Computed values

compound, symmetry, system, method, remark, result, measured
RbCaSbCl6, P312, -, HSE06+BSE, -, binding energy of the first direct exciton 1.200 eV; lowest dipole-allowed exciton energy 3.251 eV; refractive index n at 589 nm with electron-hole interaction 2.005, -
Mg2ZnO3, Immm, at 4 GPa, HSE06+BSE, -, refractive index n at 589 nm with electron-hole interaction 1.947, -
Zr3S2Se4, P-3m1, -, r2SCAN+D3(BJ), without LO-TO splitting, highest optical phonon frequency at Γ 328 cm⁻¹, -
SnS2, Pbca, -, r2SCAN meta-GGA, without LO-TO splitting, highest optical phonon frequency at Γ 355 cm⁻¹, "SnS2 (P-3m1): highest zone-centre phonon = 339 cm⁻¹ (single crystal, room-temperature far-infrared reflectivity)"
SrGaAlTe4, P4/nbm, -, Hartree-Fock, -, C33 69.30 GPa; C44 12.61 GPa; Poisson's ratio (Voigt–Reuss–Hill average) 0.263; longitudinal sound velocity vl (polycrystalline) 2.910 km/s; polycrystalline shear wave velocity 1.651 km/s; Debye characteristic temperature from elastic data 162.0 K, -
LaZnSi, I41md, -, SevenNet-l3i5 (machine-learned potential), -, ΔEf -0.66 eV per atom, -
ordered W0.5Mo0.5Rh, Pmmm, -, DFT (PBEsol), doubtful, mean Fermi speed 5.936 10⁵ m/s, -
Cr2MoSi, Ama2, -, HSE12s+SOC, -, theoretical band gap 0.00 eV, -